Simulation summary

DFT (r2SCAN) predicts that a HfVSi<sub>4</sub>(010) slab (space group Amm2, orthorhombic) (7.1 Å thick layer) has a work function of 4.7 eV. MACE-MPA-0 (machine-learned potential) predicts that HfTiGeSiO<sub>8</sub> (space group Pm, monoclinic) has a formation energy of -2.8 eV/atom. MEAM (force field) gives γ-CuTi-type ZrAg a volume of 20 Å³/atom. Experimentally, it has a volume of 19.85 Å³/atom (diffraction). PET-OMat-S (machine-learned potential) predicts that Ca2Ag7 (space group Cmcm) has a volume of 21 Å³/atom. PBE+D3 predicts that the (100) surface of CsPbBr3 (space group I4/mcm) (12.2 Å film) (remark: doubtful: it includes the strain energy of another functional's geometry) has a surface energy of 0.2 J/m2. DFT (LDA) predicts that a MnVO<sub>4</sub>(100) slab (space group Cmmm, orthorhombic) (9.4 Å thick layer) has a work function of 6.6 eV. PBE+D4 predicts that arsenic on the selenium site (As<sub>Se</sub>) (site 2 of 2) in epsilon-gallium monoselenide (biaxial ε<sub>∥</sub> = -0.75% on (0001), doping level 1/16) (remark: doubtful) has a net spin moment of the cell of 0.212 μB and a largest spin moment on one atom of 0.053 μB. PBE0@PBE predicts that the (11-20) surface of GaTaC2 (space group R3m) (5.2 Å film) has a theoretical band gap of 1.4 eV. DFT-PBE predicts that nitrogen on the sulfur site (N<sub>S</sub>) in CdZnSSe (space group Pmm2, orthorhombic) (site fraction 1/8) has a theoretical widest gap near the Fermi level of 0.734 eV and a theoretical gap between filled and empty levels of 0.000 eV. Measurements on Cd0.5Zn0.5S0.5Se0.5 (wurtzite, P63mc) find a band gap of 2.43 eV (film, 300 K, optical transmission). DFT (r2SCAN) gives a Mo<sub>2</sub>P<sub>2</sub>O(0001) slab (space group R-3m, rhombohedral) (18.6 Å thick layer) a density of states within about 0.2 eV of the Fermi level of 0.721 states/eV per atom. PET-MAD-S 1.6 (machine-learned potential) predicts that NbWC<sub>2</sub> (space group P4/mmm, tetragonal) has a formation energy of -0.2 eV/atom. WC predicts that Ti<sub>3</sub>NbCN<sub>3</sub> (space group Cm, monoclinic) (remark: doubtful: it includes the strain energy of another functional's geometry) has a formation energy of -1.7 eV/atom.